DFT results

compound  space group  case  method  remark  result  lab value
InTa4Te4Se4  F-43m  (001) slab, thickness t = 16.5 Å  PBEsol  -  calculated band gap 0.0 eV  -
W2SSe3  P3m1  neutral S interstitial, 24-atom cell  optB88-vdW  -  calculated maximum gap around the Fermi energy 0.644 eV; calculated energy separation between the highest filled and lowest empty states 0.644 eV  -
ordered HgSe0.25S0.75  P-43m  -  PET-MAD-S 1.6 (machine-learned potential)  -  GH 12.52 GPa; Young's modulus (Voigt–Reuss–Hill average) 34.76 GPa; mixing enthalpy with respect to F-43m HgSe and F-43m HgS 3.914 meV per atom; Poisson's ratio from the Hill-averaged bulk and shear moduli 0.388; longitudinal sound velocity vl (polycrystalline) 3.017 km s⁻¹; aggregate shear-wave velocity VS 1.291 km s⁻¹  -
SnMo2TiS8  C2/m  -  r²SCAN+rVV10  -  density of states within about 0.4 eV of the Fermi energy 0.476 states/eV per atom  -
SnTiCa2O6  I4/m  -  LDA+U  -  CBM effective mass 0.59 m0  -
rutile SnO2  P42/mnm  (100) surface, 9.5 Å film  RPBE  -  IP 7.7 eV  SnO2 (P42/mnm): ionisation energy = 7.9 eV (valence band maximum relative to vacuum)
TaWS4  P-3m1  neutral Ta monovacancy (V_Ta), supercell of 48 atoms  r²SCAN  -  density of states within about 0.4 eV of the Fermi energy 0.287 states/eV per atom  -
ScYLa2O6  Cm  (010) slab, thickness t = 3.7 Å  HSE06  -  calculated Eg^dir 4.404 eV  -
CuAl2  -  (100)-oriented film, ~9 Å thick  PBEsol  -  density of states within about 0.2 eV of the Fermi energy 0.369 states/eV per atom  -
Sc2GeSiO7  Cm  -  SevenNet-0+D3(BJ) (machine-learned potential)  -  elastic Debye temperature θD 561.3 K  -
MoNbS3  P21/m  -  PET-OMat-S (machine-learned potential)  -  formation energy -0.9 eV/atom  -
3R-TaS2  -  -  PBE+D3(BJ)  -  cell volume per atom 19 A^3/atom  TaS2 (Fmm2): volume = 35.06 Å³/atom (diffraction)
MgSr2B2O6  C2/m  (100) slab, thickness t = 8.0 Å  PBEsol  -  electron affinity χ 1.1 eV  -
In3P2As  P3m1  (11-20) slab, thickness t = 8.3 Å  revPBE+D3(BJ)  -  electron affinity χ 3.7 eV  -
NiCoSi4  R-3m  neutral antisite Ni on the Si sublattice (Ni_Si) (4-fold site), supercell of 24 atoms  PBEsol  -  density of states within about 0.4 eV of the Fermi energy 0.370 states/eV per atom  -
Sn2CuAu  P-3m1  -  PBEsol  -  density of states within about 0.2 eV of the Fermi energy 0.340 states/eV per atom; average Fermi velocity 11.05 10⁵ m/s  -
ordered Mg0.2Zn0.8O  Cm  neutral Zn monovacancy (V_Zn) (site 3 of 4), supercell of 30 atoms  r²SCAN+D3(BJ)  -  net spin magnetization integrated over the cell 2 μB; maximum spin magnetic moment on a single atom 0.269 μB  -
InSb  -  -  r²SCAN  doubtful: it includes the strain energy of another functional's geometry  formation energy -0.2 eV/atom  formation enthalpy = -0.158 eV/atom (298.15 K)
Al2PbGeI2  P3m1  -  LDA  -  formation energy -0.3 eV/atom  -
GaS  R-3m  freestanding sheet, 2 monolayers  rev-vdW-DF2  -  IP 6.1 eV  GaS (P63/mmc): ionisation energy = 6.5 eV (ultraviolet photoemission in ultrahigh vacuum)
ferroelectric TaLiO3  -  (11-20) slab, thickness t = 7.7 Å  rVV10  -  IP 7.1 eV  -
TiSiO4  Cmmm  neutral Si monovacancy (V_Si), biaxially strained by -2% in the (001) plane (ordered-cell indices), supercell of 24 atoms  PBE  -  net spin magnetization integrated over the cell 3.934 μB; maximum spin magnetic moment on a single atom 0.805 μB  -
ordered Ni3Ge0.5Si0.5  P4/mmm  neutral Ge monovacancy (V_Ge), supercell of 32 atoms  PBEsol  -  net spin magnetization integrated over the cell 2.784 μB; maximum spin magnetic moment on a single atom 0.150 μB  -
Nb4CrN5  I4/mmm  (110) surface, 8.6 Å film  PBEsol  not the ground state  spin polarisation in the vicinity of the Fermi level 4.85 %  -